First-principles data

YGa intermetallic (Cmcm), uniaxial strain ε = -2% along [100] by DFT (PBEsol) -> average DOS within approximately ±0.2 eV of the Fermi level 0.910 states/eV per atom, mean Fermi speed 2.906 10⁵ m/s, strain energy per atom 2.210 meV/atom, uniaxial tensile stress (negative in compression) -1.355 GPa
Sc<sub>2</sub>ZrTiCo<sub>4</sub> intermetallic (P4/mmm), (100) in-plane biaxial strain of +3.6% by DFT (LDA) -> total magnetic moment per atom 0.22 μB per atom
chromium sulfide (CrS<sub>2</sub>) (Pa-3) by rev-vdW-DF2 -> average DOS within approximately ±0.4 eV of the Fermi level 0.313 states/eV per atom, spin polarization around the Fermi energy -68.50 %, largest local magnetic moment (spin contribution) 2.336 μ_B, ΔE vs. 1T structure 19.70 meV/atom
Y<sub>8</sub>AsP<sub>3</sub>Sb<sub>4</sub> (I4/mmm) by WC (remark: doubtful: it includes the strain energy of another functional's geometry) -> formation energy -1.37 eV/atom
C<sub>2</sub>H<sub>6</sub>Hg<sub>2</sub>O<sub>6</sub>S<sub>2</sub> (C2/c), at 6 GPa by rVV10 -> calculated direct gap E<sub>g</sub>,dir 2.491 eV
hafnium nickel silicide (Hf<sub>2</sub>NiSi<sub>2</sub>) (C2/m), (001) in-plane biaxial strain of +1.2% by DFT (r2SCAN) -> average DOS within approximately ±0.2 eV of the Fermi level 0.490 states/eV per atom, strain energy per atom 3.519 meV/atom, avg. in-plane stress (+ = tension) 3.144 GPa
MnGa<sub>2</sub>Al<sub>6</sub> intermetallic (P-6) by hybrid DFT (HSE06) -> calculated energy gap 0.00 eV
Cr2Ir3 (I4/mmm) by DFT (r2SCAN) -> volume per atom 13.2 Å^3/atom
Co<sub>4</sub>Pd<sub>5</sub>PtNi<sub>2</sub> intermetallic (P1), P1 ordered phase, 35% dissimilar pairs by r2SCAN+rVV10 (remark: doubtful: it includes the strain energy of another functional's geometry) -> energy relative to the P1 ordering with 40% unlike pairs -2.045 meV/atom
In<sub>2</sub>Ga<sub>2</sub>PSb<sub>3</sub> (P-4m2) by DFT (LDA) (remark: doubtful: it includes the strain energy of another functional's geometry) -> formation energy -0.12 eV/atom
Sr3Ru2O7 (I4/mmm), -2% biaxial strain in the (110) plane by DFT (r2SCAN) (remark: doubtful) -> strain energy per atom 9.465 meV/atom
Ca<sub>2</sub>SiO<sub>4</sub> (P2<sub>1</sub>/m) by revTPSS -> calculated energy gap 4.81 eV
manganese palladium arsenide (MnPd<sub>5</sub>As) (P4/mmm), magnetic ordering: UUD by rev-vdW-DF2 (remark: doubtful) -> energy difference ΔE with respect to the FM-initialised solution 72.59 meV per Mn atom
Ga<sub>2</sub>SeTe<sub>2</sub> (Imm2), uniaxial strain ε = +0.75% along [100] by TASK -> calculated energy gap 2.12 eV [experimental value: unstrained Ga2SeTe2 (defect zincblende with ordered vacancy planes, F-43m): band gap = 1.22 eV (optical transmission and reflectance)]
AuAgPd2In2 (P3m1) by AM05 -> average DOS within approximately ±0.2 eV of the Fermi level 0.380 states/eV per atom
CaCd5Se6 (C2/m) by rSCAN -> calculated energy gap 0.73 eV
nickel zirconium oxide (NiZrO<sub>3</sub>) (R-3), in the NiTiO<sub>3</sub> lattice by DFT (r2SCAN) -> total magnetic moment per atom 0.40 μB per atom
Na<sub>2</sub>H<sub>2</sub>Te (C2/c) by hybrid DFT (HSE06) -> mass per unit volume 2.896 g/cm3, average nearest-neighbor distance ⟨d<sub>NN</sub>⟩ 2.132 angstrom, a 9.142 angstrom, lattice parameter b 5.192 angstrom, c-axis lattice parameter 9.058 angstrom, β angle of the conventional unit cell 110.5 °
Ir2Co2PdAl5 (C2/m) by PET-OMat-S (machine-learned potential) -> frequency of the lowest Γ-point optical mode (negative values denote imaginary frequencies) 112.8 1/cm
MnSO4 (Cmcm), +4.5% shear strain between [010] and [100] by DFT (r2SCAN) -> effective mass of electrons 1.67 m₀
rubidium calcium rhodium fluoride (RbCaRhF<sub>6</sub>) (F-43m) by DFT (r2SCAN) -> formation energy -2.76 eV/atom
K<sub>2</sub>SiAsP (Ima2) by DFT (PBEsol) -> volume per atom 27.9 Å^3/atom
Mg<sub>5</sub>ZnSTe<sub>5</sub> (P3m1) by hybrid DFT (HSE06) -> volume per atom 31.0 Å^3/atom
AuAg8 (I4/mmm) by DFT (PBEsol) -> average DOS within approximately ±0.2 eV of the Fermi level 0.268 states/eV per atom